First-principles data

We ran DFT-PBE on Fe1 Pd1 (R-3m) and found that its net magnetic moment is 1.61 μB/atom. In experiments on Fe0.5Pd0.5 (alloy, Fm-3m), the saturation moment per atom is 1.586 μB. We ran MACE-MPA-0 (machine-learned potential) on Cu4 Pt1 (R-3m) and found that its shear modulus (Hill average) is 59.93 GPa, its Young's modulus (Hill average) is 159.5 GPa, its elastic constant C11 is 270.9 GPa, its elastic constant C12 is 121.0 GPa, its elastic constant C13 is 95.78 GPa and its elastic constant C33 is 249.3 GPa. When the point defect V_In[0] in CuPt-ordered In0.5Ga0.5As (28-atom supercell, referenced to the pure elements) is calculated with PBE+D3(BJ) (remark: doubtful: it includes the strain energy of another functional's geometry), the formation energy is 2.66 eV. When the (0 1 0) monoclinic KO3Cl surface (11.2 Å slab) is calculated with PBE0@PBE, the ionization energy is 8.21 eV. We ran DFT-PBE on the point defect V_Hf[0] in Hf1 N3 Ti2 (I4/mmm) (periodic cell with 30 atoms) and found that its mean outward shift of the defect site's first shell of neighbours is 0.085 Å and its largest shift of a host atom is 0.136 Å. We ran DFT-PBE on the (1 0 0) ordered Si0.5Ge0.5 surface (I-4m2) (film thickness: 3.9 Å, termination: H) and found that its theoretical smallest direct gap is 2.093 eV. We ran DFT-r2SCAN on the (1 1 0) rock-salt CsF surface (Fm-3m) (17.1 Å slab) and found that its ionization energy is 5.46 eV. We ran DFT-PBEsol on zinc-blende InSb and found that its volume is 34.4 Å³/atom. Measurements on it find a volume of 34.12 Å³/atom (diffraction). We ran DFT (LDA) on an ultrathin sheet of Hf3 S3 Se5 Ta1 and found that its work function is 5.32 eV. We ran PBE0@PBE on the (0 1 0) Ca1 F4 Zn1 surface (Cmmm) (3.5 Å slab) and found that its electron affinity is 2.21 eV. When the (11-20) surface of In2GaAl2P5 (R3m) (6.0 Å film) is calculated with DFT-PBE, the surface energy is 0.73 J/m2. When delta-WN is calculated with DFT-r2SCAN, the density of states within about 0.2 eV of the Fermi level is 0.500 states/eV per atom and the mean Fermi velocity is 7.246 10⁵ m/s. We ran DFT-r2SCAN on the point defect Na_i[0] in As3 Cd2 Na5 (I4/mmm) (periodic cell with 30 atoms) and found that its density of states within about 0.4 eV of the Fermi level is 0.129 states/eV per atom. When an ultrathin sheet of ordered SnS1.5Se0.5 (P2_1/m) (1L) is calculated with HSE06@PBE, the electron affinity is 4.91 eV. When a (0001) film of Ru (about 11 Å thick, with Pt for the outermost Ru) is calculated with LDA (VWN), the density of states within about 0.2 eV of the Fermi level is 0.858 states/eV per atom. We ran rVV10 on the point defect Cl_S (next to 3 Mo) in Mo1 S2 Se2 Ti1 (P3m1) (sublattice concentration 1/8) and found that its lattice constant a is 3.368 Å, its lattice constant c is 12.49 Å, its mean distance from the doped site to its 3 nearest neighbours is 2.542 Å and its change in volume per atom is -0.355 %. When the point defect As_Ge (next to 3 Ge and 1 Si) in Ge2 Si1 (P3m1) (6.25% arsenic-substituted, +4.5% equibiaxial strain in (0001) ∥ cubic {111}) is calculated with DFT-PBEsol, the lattice constant a is 4.138 Å, the lattice constant c is 9.466 Å, the mean distance from the doped site to its 4 nearest neighbours is 2.528 Å and the change in volume per atom is -0.519 %. We ran DFT-PBEsol on the (1 0 1) β-BaZn2P2 surface (7.6 Å slab) and found that its electron affinity is 3.95 eV. When As2 Cs1 Fe2 (I4/mmm) is calculated with MACE-MPA-0 (machine-learned potential), the volume is 22.1 Å³/atom. We ran DFT-r2SCAN on the (001) surface of Mo (Im-3m) (7.8 Å film) and found that its surface energy is 3.61 J/m2. Experimentally, Mo (Im-3m) has a mean surface energy of 1.96 J/m² (solid-vapor, at the melting point). We ran PBE+D3 on a neutral F interstitial in KInS2 (R-3m) (28-atom cell) and found that its net spin moment of the cell is 1 μB and its largest spin moment on one atom is 0.075 μB. When the (10-10) Al1 In1 O3 surface (P6_3/mmc) (11.3 Å slab) is calculated with DFT-PBE, the ionization energy is 5.67 eV. When O6 S2 Si1 (P2_1/c) is calculated with DFT-PBE, the mean electron effective mass is 0.85 m_e. We ran DFT-PBEsol on the (0 1 0) Pt2 Y1 Zr1 surface (Amm2) (7.0 Å slab) and found that its mean distance to the nearest neighbour is 2.718 Å, its distance between the film's outermost nuclei is 5.413 Å and its shortest distance between two atoms is 2.654 Å.